Se6Br2Cl2 (P-1) by r2SCAN+rVV10 → enthalpy of formation -0.15 eV atom⁻¹
potassium lithium palladium oxide K3LiPd2O6 (C2/m, no. 12), ISPIN = 1 by PBE → enthalpy of formation -1.04 eV atom⁻¹
copper magnesium gallium oxide Cu3Mg2GaO8 (R-3m, no. 166) by r2SCAN → enthalpy of formation -1.55 eV atom⁻¹
EuAl2Sb2O7 (R32) by r2SCAN → enthalpy of formation -2.51 eV atom⁻¹
bismuth tungsten oxide Bi2WO6 (Aea2, no. 41) by r2SCAN+U → enthalpy of formation -1.84 eV atom⁻¹; vs experiment: Bi2WO6 (Pca21): formation enthalpy = -1441 kJ/mol (oxide-melt solution calorimetry)
lithium cobalt iron fluoride LiCoFeF6 (P321, no. 150) by r2SCAN+U → enthalpy of formation -2.67 eV atom⁻¹
KPtAs (P63/mmc) by r2SCAN → enthalpy of formation -0.52 eV atom⁻¹
K9Mn2As2F7 (I4/mmm, no. 139) by r2SCAN → enthalpy of formation -2.21 eV atom⁻¹
terbium copper germanide TbCuGe (P63mc, no. 186) by r2SCAN → enthalpy of formation -0.78 eV atom⁻¹
barium copper oxide BaCuO2 (Cmcm, no. 63) by r2SCAN → enthalpy of formation -1.84 eV atom⁻¹
Ca3AsBr3 (Pm-3m, no. 221) by r2SCAN+rVV10 → enthalpy of formation -2.05 eV atom⁻¹
intermetallic Sr3In11 (Immm, no. 71) by r2SCAN → enthalpy of formation -0.42 eV atom⁻¹
calcium cobalt ruthenium boride CaCo2RuB2 (Cmmm, no. 65) by r2SCAN → enthalpy of formation -0.23 eV atom⁻¹
As2S3 (P63cm, no. 185) by vdW-DF-cx → enthalpy of formation -0.13 eV atom⁻¹; vs experiment: As2S3 (P21/c): formation enthalpy = -91.61 kJ/mol (298 K, fluorine bomb calorimetry)
rutile TiO2 (P42/mnm, no. 136) by r2SCAN+rVV10 → enthalpy of formation -3.37 eV atom⁻¹; vs experiment: formation enthalpy = -945 kJ/mol (rutile, 298 K)
Ga2HfO5 (Cmcm) by r2SCAN → enthalpy of formation -2.64 eV atom⁻¹